{"compound": "In4AlAs2Sb3 (11-20) surface", "space_group": "R3m, No. 160", "system": "d_slab = 6.8 Å", "method": "PBE", "average nearest-neighbor distance [Å]": 2.698, "film thickness measured between the outermost atomic centers [Å]": 5.281, "minimum nearest-neighbour distance [Å]": 2.649}
{"compound": "Ag3In", "space_group": "P-6m2", "method": "revPBE", "average volume per atom [Å³ per atom]": 20.4, "lab value": "Ag3In (Pm-3m): volume = 17.79 Å³/atom (diffraction)"}
{"compound": "La2ScInO6", "space_group": "P2_1/c, No. 14", "method": "MACE-MPA-0+D3(BJ) (machine-learned potential)", "isotropic shear modulus μ (Hill approximation) [GPa]": 69.92, "E_Hill [GPa]": 182.7, "max. Γ phonon freq. (computed cell) [cm^-1]": 613.8, "mixing energy relative to LaInO3 and LaScO3 in the Pnma structure [meV atom⁻¹]": -1.553}
{"compound": "GeSiO4", "space_group": "Pmn21", "system": "(100) surface, 8.3 Å film", "method": "PBE0@PBE", "electron affinity [eV]": 4.94}
{"compound": "CdMnCl4", "space_group": "C2/m", "method": "rev-vdW-DF2", "unit-cell edge length a [Å]": 11.80, "lattice parameter b [Å]": 3.752, "cell length c [Å]": 6.540, "theoretical density [g/cm3]": 3.608, "average nearest-neighbor distance [Å]": 2.559, "angle between the a and c axes of the conventional cell [degrees]": 100.6}
{"compound": "Hg", "space_group": "P6/mmm", "method": "PBEsol", "remark": "doubtful", "unit-cell edge length a [Å]": 5.281, "cell length c [Å]": 3.025}
{"compound": "monoclinic Li2MnO3", "method": "LDA", "calculated widest DOS gap near the Fermi level EF [eV]": 1.488, "calculated HOMO-LUMO energy gap ΔEHL [eV]": 1.488, "lab value": "band gap = 2.17 eV (powder, diffuse reflectance)"}
{"compound": "Ru3CoNi2Al6", "space_group": "P-3m1, No. 164", "system": "neutral Al vacancy (next to 6 Al, 3 Co, 1 Ni and 4 Ru), relative to the pure elements, supercell of 36 atoms", "method": "MACE-MPA-0 (machine-learned potential)", "formation enthalpy [eV]": 3.37}
{"compound": "TiNbB2", "space_group": "Amm2", "system": "(010) surface, 8.2 Å film", "method": "PBEsol", "WF [eV]": 3.94}
{"compound": "RhRu2 (0001) surface", "space_group": "P-3m1, No. 164", "system": "d_slab = 13.2 Å", "method": "PW91", "electronic density of states near the Fermi level (within about 0.2 eV) [states/eV per atom]": 1.399}
{"compound": "rhombohedral tricalcium silicate", "system": "As substitutional on O (site 1 of 9), substituted fraction x = 1/15", "method": "PBEsol", "unit-cell edge length a [Å]": 7.214, "cell length c [Å]": 25.97, "mean dopant–nearest-neighbour distance [Å]": 2.221, "relative change in volume per atom [%]": 7.280}
{"compound": "Mo2N (dimolybdenum nitride)", "space_group": "P6_3/mmc, No. 194", "system": "(10-10) slab, d_slab = 9.9 Å", "method": "PBE", "surface energy per unit area [J m⁻²]": 2.60}
{"compound": "SiTe2", "system": "sheet", "method": "vdW-DF-C09", "WF [eV]": 4.96}
{"compound": "Be5CdO6", "space_group": "Cm", "system": "neutral Be vacancy (site 3 of 5), 36-atom cell, from the pure elements", "method": "LDA", "formation enthalpy [eV]": 8.35}
{"compound": "orthorhombic platinum silicide (001) surface", "system": "d_slab = 5.9 Å", "method": "PET-OMAD-S (machine-learned potential)", "surface energy per unit area [J m⁻²]": 1.62}
{"compound": "WMoN2", "space_group": "P3m1, No. 156", "method": "PBEsol", "electronic density of states near the Fermi level (within about 0.2 eV) [states/eV per atom]": 0.644, "isotropic shear modulus μ (Hill approximation) [GPa]": 77.50, "E_Hill [GPa]": 214.2, "elastic stiffness c11 [GPa]": 374.3, "elastic stiffness c12 [GPa]": 208.3, "elastic stiffness c13 [GPa]": 250.8}
{"compound": "rock-salt indium nitride (001) surface", "system": "d_slab = 14.0 Å", "method": "PBE", "remark": "doubtful", "electronic density of states near the Fermi level (within about 0.2 eV) [states/eV per atom]": 0.049}
{"compound": "AuAg4In3", "space_group": "P-6m2, No. 187", "system": "Mg substitutional on In (next to 12 In), substituted fraction x = 1/12", "method": "PBEsol", "remark": "doubtful", "substitutional energy [eV]": -0.48}
{"compound": "trigonal tellurium (0001) surface", "space_group": "P3_121, No. 152", "system": "d_slab = 15.9 Å", "method": "LDA", "WF [eV]": 4.65, "lab value": "Te (P3121): work function = 4.73 eV (thermal work function)"}
{"compound": "InGa2Al2Sb5", "space_group": "R3m", "system": "(11-20) surface, 4.4 Å film", "method": "PBE+D3(BJ)", "ionisation energy [eV]": 4.93}
{"compound": "TiWGe2Si2 (110) surface", "space_group": "F222, No. 22", "system": "d_slab = 8.2 Å", "method": "PBE", "remark": "doubtful: it includes the strain energy of another functional's geometry", "surface energy per unit area [J m⁻²]": 1.78}
{"compound": "Sc5InO9", "space_group": "Cm, No. 8", "method": "PBEsol", "theoretical density [g/cm3]": 4.794, "average nearest-neighbor distance [Å]": 2.068, "unit-cell edge length a [Å]": 13.36, "lattice parameter b [Å]": 3.187, "cell length c [Å]": 8.015, "angle between the a and c axes of the conventional cell [degrees]": 100.9}
{"compound": "Hg2SeS", "space_group": "P-4m2", "system": "neutral Se vacancy, 32-atom cell, from the pure elements", "method": "PBE", "remark": "doubtful: it includes the strain energy of another functional's geometry", "formation enthalpy [eV]": 0.72}
{"compound": "ZnSnAsSb", "space_group": "R3m, No. 160", "system": "neutral Sb vacancy, periodic cell with 28 atoms", "method": "r2SCAN", "electronic density of states near the Fermi level (within about 0.4 eV) [states/eV per atom]": 0.202}
{"compound": "α-sodium cobalt oxide (11-20) surface", "system": "d_slab = 7.2 Å", "method": "r2SCAN", "average nearest-neighbor distance [Å]": 1.972, "film thickness measured between the outermost atomic centers [Å]": 6.383, "minimum nearest-neighbour distance [Å]": 1.822}
{"compound": "RhNiAs", "space_group": "P4/nmm", "system": "(100) surface, 7.1 Å film", "method": "r2SCAN", "WF [eV]": 4.83}
{"compound": "fcc gold", "system": "neutral single vacancy, relative to the pure elements, supercell of 27 atoms", "method": "PBE", "remark": "doubtful", "formation enthalpy [eV]": 1.03, "lab value": "Au (Fm-3m): vacancy formation energy = 0.95 eV (monovacancy)"}
{"compound": "GaVC2", "space_group": "R3m", "method": "MACE-MPA-0 (machine-learned potential)", "bulk modulus B0 [GPa]": 163}
{"compound": "SnGe2SiO8", "space_group": "Pmmm, No. 47", "method": "PBEsol", "remark": "doubtful: it includes the strain energy of another functional's geometry", "formation energy [eV per atom]": -1.90}
{"compound": "Ta4NbWCN5", "space_group": "Pm, No. 6", "method": "r2SCAN", "remark": "doubtful: it includes the strain energy of another functional's geometry", "formation energy [eV per atom]": -1.11}
{"compound": "In4GaAs2Sb3", "space_group": "R3m, No. 160", "method": "PBE", "bulk modulus B0 [GPa]": 41}
{"compound": "TiSi (titanium monosilicide)", "space_group": "Cmmm, No. 65", "method": "MACE-MPA-0 (machine-learned potential)", "average volume per atom [Å³ per atom]": 14.4}